First-principles data

Calculations on rhombohedral samarium orthoferrite (SmFeO3) [R3c, no. 161] with DFT (r2SCAN) yield a V/N of 11.7 Å³/atom. When SmFeO3 (Pnma) is measured, the volume is 11.63 Å³/atom (diffraction).
With r2SCAN+rVV10, we obtain for tetragonal Sr2VO3Cl [P4/nmm, no. 129] a V/N of 15.5 Å³/atom.
With DFT (r2SCAN), we obtain for orthorhombic RbLu2F7 [Cmmm, no. 65] a V/N of 16.4 Å³/atom.
Calculations on hexagonal KBeSb [P6_3/mmc, no. 194] with r2SCAN+rVV10 yield a ρ_calc of 3.45 g/cm³, a formation energy with respect to competing phases of 20 meV per atom and a cohesive energy per atom of 2.89 eV/atom.
With DFT (PBE), we obtain for orthorhombic MgBe2N2 [Fddd, no. 70] a compression modulus of 177 GPa.
With DD-r2SCANH, we obtain for zinc-blende beryllium oxide a DD-r²SCANH Eg(min. direct) − Eg(fundamental) of 0.87 eV.
With DFT (r2SCAN), we obtain for orthorhombic CrNiRh [Cmmm, no. 65] a magnetic moment per atom of 0.00 Bohr magnetons per atom.
With DFT (r2SCAN), we obtain for tetragonal BaMg2O3 [I4/mmm, no. 139] a calculated electronic band gap of 3.78 eV.
With DFT (PBE), we obtain for orthorhombic BaP2N4 [Imm2, no. 44] a ρ_calc of 4.49 g/cm³ and a cohesive energy per atom of 5.07 eV/atom.
With DFT (r2SCAN), we obtain for Mg3NiS4 [R-3m] a ρ_calc of 3.22 g/cm³, a formation energy with respect to competing phases of 42 meV per atom and a cohesive energy per atom of 4.03 eV/atom.
With DFT (PBE), we obtain for monoclinic IrPbBi3Br2 [C2/m, no. 12] a calculated electronic band gap of 0.56 eV.
Calculations on Ho2Au5 [P21/m] with DFT (PBE) yield a V/N of 20.4 Å³/atom.
With DFT (PBE), we obtain for Ti5SnS4 [R-3m] a modulus of rigidity of 37 GPa and a modulus of elasticity of 100 GPa.
Calculations on rhombohedral Si7B6O23 [R3, no. 146] with DFT (r2SCAN) yield a calculated minimum vertical gap between the valence and conduction bands of 6.43 eV.
Calculations on trigonal CdAlCl4 [P-3, no. 147] with r2SCAN+rVV10 yield a magnetic moment per atom of 0.00 Bohr magnetons per atom.
Calculations on LaTi(BO3)2 [P-1] with DFT (r2SCAN) yield a V/N of 11.5 Å³/atom.
With DFT (r2SCAN), we obtain for monoclinic Ba2Cr3CoAs4 [C2/m, no. 12] a formation energy from the elements of -0.71 eV/atom.
With DFT (PBE), we obtain for trigonal Na2Al2Sb2O7 [P-3, no. 147] a calculated minimum vertical gap between the valence and conduction bands of 3.43 eV.
Calculations on tetragonal Zr2CoH5 [I4cm, no. 108] with DFT (PBE) yield a V/N of 8.4 Å³/atom. In experiments on Zr2CoH5 (P4/ncc), the volume is 8.40 Å³/atom (diffraction).
With hybrid DFT (HSE06), we obtain for 3R-tungsten diselenide a calculated minimum vertical gap between the valence and conduction bands of 2.01 eV. In experiments on WSe2 (2H, P63/mmc), the smallest direct gap is 1.73 eV.
Calculations on tetragonal MnFe2GaN4 [I-42m, no. 121] with DFT (r2SCAN) yield a V/N of 11.2 Å³/atom.
With r2SCAN+rVV10, we obtain for rhombohedral PtSnS [R3, no. 146] a V/N of 19.3 Å³/atom.
Calculations on rhombohedral YBS3 [R-3c, no. 167] with DFT (r2SCAN) yield a V/N of 22.1 Å³/atom.
With r2SCAN+rVV10, we obtain for orthorhombic Li7N2Br [Cmmm, no. 65] a formation energy from the elements of -0.72 eV/atom.